{"formula": "sodium monoxide", "sg": "No. 224", "xc": "LDA", "cell volume per atom [Å³/atom]": 19.8, "lab value": "Na2O (Fm-3m): volume 14.25 Å³/atom (diffraction)"}
{"formula": "ordered InAs₀.₅Sb₀.₅", "sg": "No. 156", "case": "under an applied pressure of 1.5 GPa", "xc": "AM05", "cell volume per atom [Å³/atom]": 30.7}
{"formula": "ordered Ga₀.₁₂₅Al₀.₈₇₅N", "sg": "No. 156", "xc": "SevenNet-l3i5 (machine-learned potential)", "cell volume per atom [Å³/atom]": 10.8}
{"formula": "Mn₃Ir", "sg": "No. 194", "xc": "PBE", "cell volume per atom [Å³/atom]": 11.7}
{"formula": "Ga₄AsPN₂", "sg": "No. 111", "xc": "PBEsol", "cell volume per atom [Å³/atom]": 15.9}
{"formula": "AgFeF₄", "sg": "No. 65", "case": "-1% axial strain in the [100] direction", "xc": "PBE+U", "cell volume per atom [Å³/atom]": 15.1}
{"formula": "antiperovskite MgCNi₃", "case": "under an applied pressure of 12 GPa", "xc": "r²SCAN", "cell volume per atom [Å³/atom]": 10.2}
{"formula": "In₂FBr", "sg": "No. 123", "xc": "PBEsol", "cell volume per atom [Å³/atom]": 28.9}
{"formula": "ordered In₀.₅Al₀.₅N", "sg": "No. 156", "xc": "PET-OMAD-S (machine-learned potential)", "cell volume per atom [Å³/atom]": 12.9}
{"formula": "YScAlN3", "sg": "Amm2", "case": "at 12 GPa", "xc": "PBEsol", "cell volume per atom [Å³/atom]": 11.0}
{"formula": "GeSi₂N₄", "sg": "No. 6", "case": "under an applied pressure of 10 GPa", "xc": "GFN1-xTB (tight binding)", "cell volume per atom [Å³/atom]": 11.1}
{"formula": "PtNi₃Si₄", "sg": "No. 6", "xc": "PBEsol", "cell volume per atom [Å³/atom]": 12.6}
{"formula": "HgInO₂", "sg": "No. 99", "xc": "PBE+D3(BJ)", "cell volume per atom [Å³/atom]": 16.3}
{"formula": "Hf2Sn2S7Se", "sg": "Cm", "xc": "PET-MAD-S 1.6 (machine-learned potential)", "cell volume per atom [Å³/atom]": 23.8}
{"formula": "CrTi4NbN6", "sg": "P-3m1", "case": "+1% uniaxial strain along [0001]", "xc": "PET-OMat-S (machine-learned potential)", "cell volume per atom [Å³/atom]": 9.7}
{"formula": "Ta₂S₅", "sg": "No. 65", "xc": "MACE-MPA-0 (machine-learned potential)", "cell volume per atom [Å³/atom]": 24.8}
{"formula": "RhCu₃", "sg": "No. 67", "xc": "BLYP", "cell volume per atom [Å³/atom]": 13.4}
{"formula": "ZnSiS3", "sg": "R3c", "xc": "WC", "cell volume per atom [Å³/atom]": 16.8}
{"formula": "rock salt stannous sulfide", "sg": "No. 225", "xc": "PBE", "cell volume per atom [Å³/atom]": 25.4, "lab value": "volume 24.39 Å³/atom (diffraction)"}
{"formula": "WMoSeTe3", "sg": "P3m1", "case": "-0.5% biaxial strain in the (0001) plane", "xc": "rev-vdW-DF2", "cell volume per atom [Å³/atom]": 23.9}
{"formula": "Pb₂BiNbO₆", "sg": "No. 123", "xc": "PBEsol", "cell volume per atom [Å³/atom]": 15.0}
{"formula": "TaW₂Mo₂", "sg": "No. 12", "xc": "EAM (force field)", "cell volume per atom [Å³/atom]": 16.2}
{"formula": "FeIn2S4", "sg": "Fd-3m", "case": "+1.2% uniaxial strain along [001]", "xc": "PET-OMat-S (machine-learned potential)", "cell volume per atom [Å³/atom]": 21.8}
{"formula": "SnCd₃Se₂Te₂", "sg": "No. 99", "case": "+1.6% axial strain in the [110] direction", "xc": "rev-vdW-DF2", "cell volume per atom [Å³/atom]": 26.8}
{"formula": "zinc blende magnesium selenide", "sg": "No. 216", "xc": "PBEsol", "cell volume per atom [Å³/atom]": 26.2}
{"formula": "ordered Sn₀.₁₂₅Ge₀.₈₇₅", "sg": "No. 160", "case": "biaxially strained by +1.5% in the (0001) plane", "xc": "PBEsol", "cell volume per atom [Å³/atom]": 24.8}
{"formula": "ordered AlAs₀.₅Sb₀.₅", "sg": "No. 156", "xc": "PBEsol", "cell volume per atom [Å³/atom]": 25.9}
{"formula": "HfZrCN", "sg": "No. 11", "xc": "MACE-MPA-0 (machine-learned potential)", "cell volume per atom [Å³/atom]": 12.3}
{"formula": "La₂ScO₂", "sg": "No. 139", "xc": "SevenNet-l3i5 (machine-learned potential)", "cell volume per atom [Å³/atom]": 27.8}
{"formula": "Ta₃Ge₄Si₂", "sg": "No. 21", "case": "+1% axial strain in the [001] direction", "xc": "r²SCAN", "cell volume per atom [Å³/atom]": 15.6}
{"formula": "BaZnSeTe", "sg": "No. 160", "xc": "PBE", "cell volume per atom [Å³/atom]": 31.3}
{"formula": "MgCdZn₄S₆", "sg": "No. 160", "case": "biaxially strained by -1% in the (112̄0) plane", "xc": "MACE-MPA-0 (machine-learned potential)", "cell volume per atom [Å³/atom]": 21.4}